First-principles data

crystal  space group  system  functional  result  expt.
L12 FeNi₃  Pm3̄m  -  MACE-MPA-0 (machine-learned potential)  bulk elastic modulus 212 GPa  -
CoMnB₂  Amm2  -  LDA  total magnetic moment per atom 0.33 μB per atom  Co0.5Mn0.5B (alloy, Pnma): saturation moment per atom 0.4245 μB (VSM)
Al₂In₃ScN₆  Cm  -  SCAN  electron effective mass m* 0.22 m₀  -
zincblende InP  F4̄3m  shear strain of +2.4% between the [110] and [001] directions  GW (G0W0 from PBE)  theoretical Eg^dir 1.116 eV  unstrained InP (zincblende, F-43m): band gap 1.29 eV (300 K)